Computed values

| Formula | Space group | Theory | V/N [Å³ per atom] | experiment |
|---|---|---|---|---|
| tetragonal potassium tetraperoxochromate(V) (K3Cr(O2)4) | I-42m | r2SCAN meta-GGA | 14.1 | volume = 14.14 Å³/atom (173 K, diffraction) |
| trigonal Bi4As2Se3 | P-3m1 | r2SCAN meta-GGA | 29.7 | - |
| rhombohedral bismuth scandate (BiScO3) | R3c | r2SCAN meta-GGA | 13.8 | BiScO3 (C2): volume = 13.73 Å³/atom (diffraction) |
| rhombohedral ordered Hg0.5Zn0.5Se | R3m | r2SCAN+rVV10 | 25.5 | - |
| Sc2Mn3Co | Cmcm | r2SCAN meta-GGA | 15.7 | - |
| HgZn3S4 | I-42m | r2SCAN+rVV10 | 20.7 | - |
| Sc16Ge7BSe32 | P-43m | HSEsol | 24.3 | - |
| orthorhombic arsenic dioxide (AsO2) | Pnma | r2SCAN+D4 | 13.5 | volume = 13.63 Å³/atom (diffraction) |
| BaAl4 | I4/mmm | r2SCAN meta-GGA | 23.6 | - |
| hexagonal Zr5In3 | P63/mcm | r2SCAN meta-GGA | 23.0 | - |
| monoclinic Ba7Co6O19 | C2/m | r2SCAN meta-GGA | 13.2 | - |
| cubic Nb6PtCu | Pm-3 | DFT (PBEsol) | 16.6 | - |
| rhombohedral Ho6NpO12 | R-3 | r2SCAN meta-GGA | 13.7 | - |
| orthorhombic Mn2Si | Pnma | r2SCAN meta-GGA | 12.4 | - |
| CdI2-type hafnium ditelluride | - | rev-vdW-DF2 | 29.9 | - |
| triclinic Hg8Bi | P-1 | DFT-LDA | 24.1 | - |
| rhombohedral Ti5Ga2C3 | R-3m | r2SCAN meta-GGA | 12.9 | - |
| BaSm2FeS5 | I4/mcm | r2SCAN meta-GGA | 22.8 | - |
| monoclinic bismuth antimonate | C2/c | r2SCAN meta-GGA | 14.2 | volume = 12.86 Å³/atom (293 K, diffraction) |
| wolframite-type ScTaO4 | P2/c | r2SCAN meta-GGA | 11.7 | - |
| orthorhombic Cd2SiAs4 | Pnma | r2SCAN meta-GGA | 24.2 | - |
| cubic MgSc2O4 | Fd-3m | r2SCAN meta-GGA | 11.9 | - |
| trigonal Nb10Ge6S | P-31m | r2SCAN meta-GGA | 16.4 | - |
| Ga32O47S | C2 | B3LYP | 10.1 | - |